DFT results

crystal	space group	functional	computed band gap Eg [eV]	experiment
Ga3Te2Se	C2/m	HSE	1.83	Ga3Te2Se (alloy, C2/m): band gap = 1.78 eV (nanostructure, room-temperature photoluminescence)